DFT results

Task: estimate the MS2 result for orthorhombic TiNiSi (Pnma) (remark: doubtful: it includes the strain energy of another functional's geometry).
Answer: ΔHf -0.76 eV atom⁻¹

Task: estimate the PBE result for tetragonal RbNiFeAs2(100) surface (I-4m2) (3.8 Å thin film) (remark: doubtful).
Answer: E_surf 0.83 J m-2

As measured, NiTi (phase not stated) has a formation enthalpy of -67.8 kJ/mol (298 K).
Q: What does LDA give for B33 NiTi (Cmcm)?
A: The ΔHf is -0.43 eV atom⁻¹.

Task: estimate the PBE result for the (010) surface of HfZrH4 (C2/m) (3.5 Å film).
Answer: film thickness (nucleus to nucleus) 2.101 angstrom and separation of the closest pair of atoms 1.959 angstrom

Task: estimate the PBE result for orthorhombic gold (Cmcm) (+0.8% biaxial strain in the (11-20) plane).
Answer: unit cell dimension b 5.101 angstrom and lattice constant c 4.912 angstrom

Task: estimate the PBEsol result for InAlSb2 (P-4m2).
Answer: bulk elastic modulus 48 GPa

Task: estimate the MACE-MPA-0+D3(BJ) (machine-learned potential) result for orthorhombic MgZnSnO4 (Pmc2_1).
Answer: Debye temperature derived from elastic moduli 424.5 K

Task: estimate the PBE+D3(BJ) result for AgSbBr4 (P2/m) (remark: without LO-TO splitting).
Answer: highest-frequency Γ mode without LO–TO splitting 185 cm^-1

When the (001) surface of TiO2 (P42/mnm) is measured, the ionisation energy is 7.36 eV (single crystal, (001) face, photoelectron spectroscopy).
Q: What does vdW-DF give for the (001) surface of rutile TiO2 (P42/mnm) (4.5 Å film)?
A: The VBM depth below vacuum is 5.28 eV.

Measurements on In (I4/mmm) find a mean surface energy of 0.63 J/m² (generally measured just below the melting point).
Q: What does LDA+SOC give for cubic indium(001) surface (Im-3m) (5.6 Å thin film) (remark: doubtful: it includes the strain energy of another functional's geometry)?
A: The E_surf is 0.61 J m-2.

Task: estimate the PBE result for cubic ordered Na0.25Li0.75H (Pm-3m).
Answer: ΔHf -0.31 eV atom⁻¹

Task: estimate the PBE result for an Ag dopant on a Ni site (AgNi) (next to 4 Ni, 3 Pt and 3 Si) in trigonal IrPt2Ni5Si4 (P3m1) (dopant: Ag, 20%).
Answer: lattice constant a 3.961 angstrom, lattice constant c 11.68 angstrom, mean distance between the dopant and its 10 nearest neighbours 2.746 angstrom and relative change in volume per atom 4.005 %